Q: What does PET-OMat-S (machine-learned potential) give for SrLaNi2S6 (space group Fm-3m) (remark: without LO-TO splitting)?
A: The highest phonon wavenumber at q = 0 (without LO–TO splitting) is 379 cm⁻¹.

Task: estimate the PBE result for GaSc2N3 (space group P-3m1, no. 164) ((0001) plane strained biaxially by -0.75%) (remark: without LO-TO splitting).
Answer: highest phonon wavenumber at q = 0 (without LO–TO splitting) 641 cm⁻¹

Task: estimate the MACE-MPA-0 (machine-learned potential) result for Ni2GeTi (space group Pmmn) (remark: without LO-TO splitting).
Answer: highest phonon wavenumber at q = 0 (without LO–TO splitting) 272 cm⁻¹

Q: What does SevenNet-l3i5 (machine-learned potential) give for GeZrO4 (space group Cmmm) (remark: without LO-TO splitting)?
A: The highest phonon wavenumber at q = 0 (without LO–TO splitting) is 740 cm⁻¹.
When GeZrO4 (I41/a) is measured, the highest zone-centre phonon is 802 cm⁻¹ (powder, Raman spectroscopy).

Task: estimate the rigid-ion Morse (force field) result for SiGeO4 (space group I41md, no. 109) (+2% [001] uniaxial strain, lateral dimensions fixed) (remark: without LO-TO splitting).
Answer: highest phonon wavenumber at q = 0 (without LO–TO splitting) 999 cm⁻¹

Task: estimate the vdW-DF result for HgMg2S2Se (space group P3m1, no. 156) (remark: without LO-TO splitting).
Answer: highest phonon wavenumber at q = 0 (without LO–TO splitting) 323 cm⁻¹

Task: estimate the PET-OMat-S (machine-learned potential) result for BiTiO3 (space group Pm-3m, no. 221) (remark: without LO-TO splitting).
Answer: highest phonon wavenumber at q = 0 (without LO–TO splitting) 485 cm⁻¹

Q: What does PBE give for L12 Pd3La (space group Pm-3m, no. 221) (remark: without LO-TO splitting)?
A: The highest phonon wavenumber at q = 0 (without LO–TO splitting) is 147 cm⁻¹.

Q: What does PET-OMat-S (machine-learned potential) give for Co4NbTi (space group F-43m, no. 216) (remark: without LO-TO splitting)?
A: The highest phonon wavenumber at q = 0 (without LO–TO splitting) is 360 cm⁻¹.

Q: What does PBE+U+D3(BJ)-ATM give for BaSc2TiO6 (space group R32) (remark: without LO-TO splitting)?
A: The highest phonon wavenumber at q = 0 (without LO–TO splitting) is 743 cm⁻¹.

Q: What does PBE give for Ag2LiGe (space group Fm-3m, no. 225) (using the LiAg2In cell parameters) (remark: without LO-TO splitting)?
A: The highest phonon wavenumber at q = 0 (without LO–TO splitting) is 256 cm⁻¹.

Q: What does Stillinger-Weber (force field) give for a sheet of WMoS4 (+0.75% biaxial strain in its plane) (remark: without LO-TO splitting)?
A: The highest phonon wavenumber at q = 0 (without LO–TO splitting) is 498 cm⁻¹.

Task: estimate the MACE-MPA-0+D3(BJ) (machine-learned potential) result for Ti2N2O (space group Cmc21) (remark: without LO-TO splitting).
Answer: highest phonon wavenumber at q = 0 (without LO–TO splitting) 750 cm⁻¹

Q: What does PBE+D3(BJ) give for ZrHfBr8 (space group P2, no. 3) (remark: without LO-TO splitting)?
A: The highest phonon wavenumber at q = 0 (without LO–TO splitting) is 277 cm⁻¹.

Q: What does PBE give for Ga3PAsSb (space group P3m1, no. 156) (remark: without LO-TO splitting)?
A: The highest phonon wavenumber at q = 0 (without LO–TO splitting) is 333 cm⁻¹.

Task: estimate the revPBE result for rhodium aluminide (space group P-6m2, no. 187) (remark: without LO-TO splitting).
Answer: highest phonon wavenumber at q = 0 (without LO–TO splitting) 348 cm⁻¹

Q: What does LDA give for rocksalt zirconium monocarbide (space group Fm-3m, no. 225) (ε_[001] = +3%, uniaxial) (remark: without LO-TO splitting)?
A: The highest phonon wavenumber at q = 0 (without LO–TO splitting) is 467 cm⁻¹.
In the lab, unstrained ZrC (Fm-3m) shows a zone-centre TO phonon of 13 THz (zone-centre optical mode, TO and LO not distinguished).

Task: estimate the PBE result for GaYN2 (space group R-3m, no. 166) (remark: without LO-TO splitting).
Answer: highest phonon wavenumber at q = 0 (without LO–TO splitting) 568 cm⁻¹

Task: estimate the rigid-ion Morse (force field) result for TiZrCo2O6 (space group R3, no. 146) (remark: without LO-TO splitting).
Answer: highest phonon wavenumber at q = 0 (without LO–TO splitting) 788 cm⁻¹

Q: What does PBEsol give for CSi5N8 (space group F-43m, no. 216) (remark: without LO-TO splitting)?
A: The highest phonon wavenumber at q = 0 (without LO–TO splitting) is 1049 cm⁻¹.

Q: What does r²SCAN give for θ-tantalum mononitride (space group P-6m2, no. 187) (remark: without LO-TO splitting)?
A: The highest phonon wavenumber at q = 0 (without LO–TO splitting) is 548 cm⁻¹.

Q: What does GFN1-xTB (tight binding) give for Ge3Si5 (space group Pmm2, no. 25) ((001) plane strained biaxially by +1.5%) (remark: without LO-TO splitting)?
A: The highest phonon wavenumber at q = 0 (without LO–TO splitting) is 421 cm⁻¹.

Q: What does SevenNet-0 (machine-learned potential) give for Sn3ZrO6 (space group P4/mmm, no. 123) (remark: without LO-TO splitting)?
A: The highest phonon wavenumber at q = 0 (without LO–TO splitting) is 738 cm⁻¹.

Q: What does PET-OMAD-S (machine-learned potential) give for AlScInAs3 (space group Imm2, no. 44) (remark: without LO-TO splitting)?
A: The highest phonon wavenumber at q = 0 (without LO–TO splitting) is 342 cm⁻¹.

Task: estimate the vdW-DF2 result for Mg2KRbF6 (space group Fm-3m, no. 225) (remark: without LO-TO splitting).
Answer: highest phonon wavenumber at q = 0 (without LO–TO splitting) 456 cm⁻¹

Q: What does EAM (force field) give for purple gold (AuAl2) (+1% [111] uniaxial strain, lateral dimensions fixed) (remark: without LO-TO splitting)?
A: The highest phonon wavenumber at q = 0 (without LO–TO splitting) is 191 cm⁻¹.

Q: What does r²SCAN give for FeRu (space group Pm-3m, no. 221) (remark: doubtful; without LO-TO splitting)?
A: The highest phonon wavenumber at q = 0 (without LO–TO splitting) is 240 cm⁻¹.

Task: estimate the GFN1-xTB (tight binding) result for delta-vanadium mononitride (remark: without LO-TO splitting).
Answer: highest phonon wavenumber at q = 0 (without LO–TO splitting) 350 cm⁻¹

Q: What does optB86b-vdW give for GeS (space group R3m) (remark: without LO-TO splitting)?
A: The highest phonon wavenumber at q = 0 (without LO–TO splitting) is 188 cm⁻¹.

Q: What does SevenNet-l3i5 (machine-learned potential) give for SnPbSrBaO6 (space group I-4, no. 82) (remark: without LO-TO splitting)?
A: The highest phonon wavenumber at q = 0 (without LO–TO splitting) is 620 cm⁻¹.

Task: estimate the rev-vdW-DF2 result for GaIn3Te2Se2 (space group P3m1, no. 156) (remark: without LO-TO splitting).
Answer: highest phonon wavenumber at q = 0 (without LO–TO splitting) 233 cm⁻¹

Task: estimate the PBEsol result for SnGeSi14 (space group P-42m, no. 111) (remark: without LO-TO splitting).
Answer: highest phonon wavenumber at q = 0 (without LO–TO splitting) 492 cm⁻¹